Q: What does r2SCAN give for CsMg3ZnPAs2 (Pmm2) (-1.5% (010) biaxial strain)?
A: The V/N is 25 A^3/atom.

Q: What does AM05 give for Co2CuAl3 (P4/mmm) (+1.5% (100) biaxial strain)?
A: The V/N is 12 A^3/atom.

Q: What does PBEsol give for Cr5Si (Cmmm) (at 5 GPa) (remark: doubtful)?
A: The V/N is 11 A^3/atom.

Q: What does PET-OMat-S (machine-learned potential) give for InSnBi (Fddd)?
A: The V/N is 31 A^3/atom.

Task: estimate the HSE06 result for ZrVCu2Pb4 (P4mm).
Answer: V/N 22 A^3/atom

Task: estimate the PBEsol result for NbHf2SiC4 (P3m1).
Answer: V/N 14 A^3/atom

Q: What does r2SCAN give for 3R-copper gallium oxide (-0.75% [11-20] uniaxial strain)?
A: The V/N is 11 A^3/atom.
In experiments on unstrained CuGaO2 (R-3m), the volume is 11.32 Å³/atom (diffraction).

Task: estimate the SevenNet-0 (machine-learned potential) result for Pd6Se (R-3m).
Answer: V/N 16 A^3/atom

Q: What does PBEsol give for O3-sodium cobalt oxide?
A: The V/N is 9 A^3/atom.

Q: What does HSE06+D3 give for C7Cl5N (Pc)?
A: The V/N is 20 A^3/atom.

Q: What does SevenNet-l3i5 (machine-learned potential) give for Cr4HfSe8 (P-3m1)?
A: The V/N is 21 A^3/atom.

Q: What does PBEsol give for CuPdTi2 (Pm)?
A: The V/N is 14 A^3/atom.

Q: What does SevenNet-0 (machine-learned potential) give for ordered Ba0.5Sr2.5Au2Zn2As4 (C2/m)?
A: The V/N is 25 A^3/atom.

Q: What does MACE-MPA-0 (machine-learned potential) give for Hf2TiO5 (Cmc21) (at 6 GPa)?
A: The V/N is 13 A^3/atom.

Q: What does PBEsol give for MgCd2SSe2 (P3m1)?
A: The V/N is 21 A^3/atom.

Q: What does HSE06 give for IrSbP (P21/c) (-0.8% (001) biaxial strain)?
A: The V/N is 18 A^3/atom.